DFT results

PBEsol+D3 predicts that aluminum chloride (C2/m) (+2% equibiaxial strain in (001), other strain components zero) has a strain energy of 3.775 meV per atom and an average in-plane normal stress (+ tensile, − compressive) of 1.887 GPa.

Tersoff (force field) predicts that zinc-blende gallium arsenide ((001)-plane biaxial strain: +0.75%) has a strain energy of 1.047 meV per atom and an average in-plane normal stress (+ tensile, − compressive) of 0.979 GPa.

DFT (r2SCAN) gives fcc palladium a density of states within about 0.2 eV of the Fermi energy of 2.146 states/eV per atom and a Fermi velocity averaged over the Fermi surface of 2.792 10⁵ m/s.

DFT-PBE predicts that Be$_{12}$Pt intermetallic (I4/mmm) (+2.25% strain along [001], no Poisson relaxation) has a lowest ω$_{opt}$(Γ) (< 0 if imaginary) of 86.63 cm-1.

DFT-PBE gives hafnium tantalum niobium nitride (HfTaNb$_2$N$_4$) (C2/m) (ε_[100] = +1%, uniaxial) a maximum first-shell N–neighbour separation r$_{max}$ of 2.382 Å and an average lateral strain of -0.335 %.

DFT-PBEsol gives O6 Si1 Ti2 (C2) (ε_[001] = -3%, uniaxial) a volume of 16.2 Å³ per atom.

DFT (LDA) predicts that NbRu$_2$Pt intermetallic (Fm$\bar{3}$m) has a lowest ω$_{opt}$(Γ) (< 0 if imaginary) of 126.0 cm-1.

PET-OMat-S (machine-learned potential) gives lithium tantalum niobium oxide (Li$_2$TaNbO$_6$) (R$\bar{3}$) (at a pressure of 5 GPa) a volume of 10.6 Å³ per atom.

PBE+D3 gives indium gold antimonide (In$_2$AuSb$_3$) (Imm2) a volume of 33.4 Å³ per atom.

DFT (r2SCAN) predicts that In2Ga3AlN6 (P3m1) has a volume of 12.6 Å³ per atom.

DFT-PBE predicts that ScInSi2O7 (C2) has a directional harmonic mean hole mass ⟨1/m$_h$*⟩⁻¹ of 2.401 mₑ.

SevenNet-l3i5 (machine-learned potential) gives HfRe$_2$ intermetallic (P6$_3$/mmc) ((0001)-plane biaxial strain: +1.5%) a strain energy of 2.880 meV per atom and an average in-plane normal stress (+ tensile, − compressive) of 1.737 GPa.

PET-OMat-S (machine-learned potential) predicts that Ge3 N8 Si3 (C2) has a formation energy of -0.55 eV/atom.

HSE06@PBE gives SnGeSi2O8 (P3) (at 4 GPa) a calculated band gap E$_g$ of 4.95 eV.

DFT-PBEsol gives a 2D form of In2 S1 Se1 an electron band mass of 0.21 mₑ.

PET-OMat-S (machine-learned potential) predicts that lanthanum vanadium oxide (La$_2$V$_2$O$_7$) (Fd$\bar{3}$m) (remark: without LO-TO splitting) has a highest-frequency Γ mode without LO–TO splitting of 671 cm-1.

MACE-MPA-0 (machine-learned potential) gives LaScAl2O6 (R32) a volume of 10.5 Å³ per atom.

PBE+D3(BJ) predicts that S3 Te1 W2 (Imm2) ((010)-plane biaxial strain: +1.2%) has a calculated direct band gap of 0.596 eV.

MACE-MPA-0 (machine-learned potential) predicts that VMnZn$_6$ intermetallic (P4/mmm) ((001)-plane biaxial strain: -2.4%) has a strain energy of 7.527 meV per atom and an average in-plane normal stress (+ tensile, − compressive) of -3.727 GPa.

RPBE+SOC predicts that TiAl3 (P4/mmm) has a calculated band gap E$_g$ of 0.00 eV. As measured, TiAl3 (phase not stated) has a band gap of 0 eV (metallic, no gap).

DFT-PBEsol gives strontium orthoplumbate (Pbam) (ε_[100] = +0.75%, uniaxial) a maximum first-shell Pb–neighbour separation r$_{max}$ of 2.300 Å and an average lateral strain of -0.216 %.

DFT (LDA) gives HgSn2ZnO4 (P4/nmm) a density of states within about 0.4 eV of the Fermi energy of 0.201 states/eV per atom.

r2SCAN+rVV10 predicts that Mo3 Se1 Te7 W1 (P3m1) ((0001)-plane biaxial strain: -1.5%) has an out-of-plane strain normal to (0001) of 0.773 %.

r2SCAN0 predicts that barium zirconium titanium oxide (Ba$_2$ZrTiO$_6$) (Fm$\bar{3}$m) has a calculated band gap E$_g$ of 4.85 eV. Experiment gives Ba2ZrTiO6 (alloy, Pm-3m) a band gap of 3.3 eV (diffuse reflectance).

MACE-MPA-0 (machine-learned potential) gives Ge1 Pd2 Si1 (P2$_1$/m) a polycrystalline shear modulus in the Voigt-Reuss-Hill approximation of 49.86 GPa and a Young's modulus (Voigt–Reuss–Hill average) of 132.1 GPa.

DFT-PBE gives strontium hafnium titanium oxide (Sr$_2$HfTiO$_6$) (I4/m) (remark: doubtful: it includes the strain energy of another functional's geometry) a formation energy of -3.28 eV/atom.

PET-OMAD-S (machine-learned potential) gives strontium silver silicide (SrAg$_2$Si$_2$) (I4/mmm) ((001)-plane biaxial strain: -1%) a strain energy of 1.311 meV per atom and an average in-plane normal stress (+ tensile, − compressive) of -1.092 GPa.

PBE+D3(BJ) gives ZnSiN2 (P3m1) (+2.4% biaxial strain in the (0001) plane) a lowest ω$_{opt}$(Γ) (< 0 if imaginary) of 162.3 cm-1.

DFT-PBE predicts that C1 Hf1 N2 Zr2 (Immm) has a density of states within about 0.2 eV of the Fermi energy of 0.273 states/eV per atom.

rigid-ion Morse (force field) predicts that GeSiO4 (P21212) (at 2 GPa) has a volume of 8.8 Å³ per atom.

DFT (r2SCAN) gives Ag$_3$In$_2$Sn intermetallic (P4/mmm) (ε_[100] = +2.25%, uniaxial) a lattice constant c of 12.84 Å, a mass per unit volume of 8.854 g/cm^3, an average nearest-neighbor distance ⟨d$_{NN}$⟩ of 3.048 Å, a shortest Ag nearest-neighbour distance of 3.040 Å and an average lateral strain of -0.842 %.

WC predicts that indium gallium arsenide (In$_4$GaAs$_5$) (R3m) (remark: doubtful: it includes the strain energy of another functional's geometry) has a formation energy of -0.21 eV/atom.